Compound	Space group	Case	Method	Remark	Result	lab value
tetragonal Sc₂S₂Se	I4̄m2	-	PET-OMAD-S (machine-learned potential)	-	wavenumber of the lowest-lying optical phonon at the Brillouin zone centre (negative if imaginary) 29.04 cm⁻¹	-
cubic Cs₂CaZnBr₆	Fm3̄m	-	PET-MAD-S 1.6 (machine-learned potential)	-	incompressibility 26 GPa	-
LaPd2As2	I4/mmm	(100) surface, 6.4 Å film	DFT-PBE	doubtful: it includes the strain energy of another functional's geometry	E_surf 1.00 J m-2	-
Ga4P2AsSb	R3m	(11-20) surface, 10.2 Å film	DFT-PBE	-	electron affinity (EA) 4.14 eV	-
GaAlAs2	Pmn21	(110) surface, 3.6 Å film	DFT-PBEsol	-	E_surf 0.96 J m-2	-
MgP2TiS6	C2	-	DFT-HSE06	not the ground state	net magnetization 0.20 μ_B/atom	-
tetragonal Ca₃BN₃	P4/mmm	neutral Ca monovacancy (6-fold site), 28 atoms per supercell, pure elements as reference	PBE+D4	doubtful: it includes the strain energy of another functional's geometry	formation energy 5.01 eV	-
Ge7Si3	Imm2	neutral Ge vacancy (site 4 of 4), 30-atom cell, Si-rich	PET-OMat-S (machine-learned potential)	-	formation energy 2.68 eV	-
tetragonal KFe₂As₂	I4/mmm	Pt on the Fe site, 1 in every 10 substituted	SevenNet-0 (machine-learned potential)	-	substitutional energy -0.61 eV	-
PtFe	C2/m	neutral Pt vacancy, 32-atom cell, Fe-rich	DFT-PBEsol	doubtful: it includes the strain energy of another functional's geometry	formation energy 2.71 eV	-
In4GaAs5	Cm	Ge substituting for As (site 1 of 5), 1 in 15	PET-OMAD-S (machine-learned potential)	-	substitutional energy 1.11 eV	-
GeSiN2O	Cm	-	DFT-PBEsol	-	shortest interatomic contact 1.632 Å	-
monoclinic Mg₃Cd₅Se₂Te₆	Cm	As on the Te site (site 6 of 6), 1 in every 18 substituted	DFT (LDA)	doubtful	total magnetic moment per cell 0.213 μ_B; largest atomic spin magnetic moment 0.036 μ_B	-
Cd2Sn2AsP3	C2	-	PET-OMat-S (machine-learned potential)	-	G_H 28.18 GPa; Young's modulus (Voigt–Reuss–Hill average) 71.65 GPa; highest Γ-point phonon frequency of the simulation cell 319.1 cm⁻¹; alloy formation enthalpy from the I4̄2d parent compounds CdSnAs₂ and CdSnP₂ 2.483 meV per atom; Poisson's ratio (Hill) 0.271; v_L (polycrystal) 4.306 km s⁻¹	-
hexagonal BN	P6̄m2	ultrathin sheet, 3-layer slab	DFT-PBE	-	theoretical E_gap 4.41 eV	BN (P-6m2): optical gap 5.83 eV (film, 1 layer, UV-vis absorption)
CdZnO2	R3m	(11-20) surface, 6.6 Å film	DFT (LDA)	-	theoretical E_gap 0.86 eV	-
cubic Ni₂AgSn (110)	Fm3̄m	d_slab = 6.5 Å	DFT-PBEsol	-	work function φ 4.74 eV	-
tetragonal SrFI	P4/nmm	-	SevenNet-0+D3(BJ) (machine-learned potential)	-	wavenumber of the lowest-lying optical phonon at the Brillouin zone centre (negative if imaginary) 54.93 cm⁻¹	-
YSc3B8	P6/mmm	-	DFT-r2SCAN	-	ΔE_f -0.81 eV/atom	-
BiSb3Se3Te3	P1	As substituting for Sb (next to 2 Se and 4 Te), 1 in 9	PBE+D3(BJ)	doubtful	substitutional energy 0.48 eV	-
Si3C2Ge	P3m1	Bi substituting for Ge, 1 in 4	GFN1-xTB (tight binding)	doubtful	electronic DOS in a window of about ±0.4 eV centered on the Fermi energy 0.189 states/eV per atom	-
trigonal ScIn₂Al₃N₆ (101̄0)	P31m	d_slab = 9.8 Å	DFT-PBEsol	-	electron affinity (EA) 3.84 eV	-
monoclinic GeSi₂O₆	C2	Al on the Ge site, x_Al = 25%	DFT-PBE	-	lattice parameter along the a axis 8.899 Å; unit cell dimension b 5.013 Å; unit-cell parameter c 5.586 Å; avg. dopant–NN distance (4 neighbors) 1.757 Å; per-atom volume change ΔV/V_0 1.643 %	-
α-Bi2O3	P21/c	(010) surface, 8.1 Å film	r2SCAN+rVV10	-	ionization potential (IP) 5.29 eV	-
tetragonal SrZrO₃	P4/mbm	-	rigid-ion Morse (force field)	-	V/N 14.1 A^3/atom	SrZrO3 (Pnma): volume 13.79 Å³/atom (diffraction)
orthorhombic Ta₂AsP	Imm2	-	PET-OMAD-S (machine-learned potential)	-	ΔE_f -0.81 eV/atom	-
tetragonal HfO₂	P4₂/nmc	neutral Hf monovacancy, supercell of 24 atoms	DFT-PBEsol	-	theoretical largest energy gap near the Fermi level 3.513 eV; theoretical gap between the highest occupied and lowest unoccupied levels 0.144 eV	undoped HfO2 (monoclinic, P21/c): band gap 5.7 eV
zincblende CdSe (110)	F4̄3m	d_slab = 6.5 Å	HSE06@PBE	-	theoretical minimum direct band gap 2.223 eV	bulk CdSe (sphalerite, F-43m): band gap 1.7 eV (300 K, direct)
rhombohedral Ga₄AlAs₅	R3m	Cd on the Ga site (site 4 of 4), 1 in every 16 substituted	DFT-PBE	-	lattice parameter along the a axis 4.081 Å; unit-cell parameter c 50.16 Å; avg. dopant–NN distance (4 neighbors) 2.604 Å; per-atom volume change ΔV/V_0 0.883 %	-
orthorhombic K₂BaSi₄	Ima2	-	DFT-PBE	-	lattice parameter along the a axis 10.04 Å; unit cell dimension b 19.20 Å; unit-cell parameter c 8.971 Å	-
Al	Fm-3m	Hg substituting for Al, 1 in 27	r2SCAN+D4	-	electronic DOS in a window of about ±0.4 eV centered on the Fermi energy 0.355 states/eV per atom	-
orthorhombic GaAl₂As₃ (010)	Imm2	d_slab = 18.3 Å	DFT (LDA)	doubtful: it includes the strain energy of another functional's geometry	E_surf 0.93 J m-2	-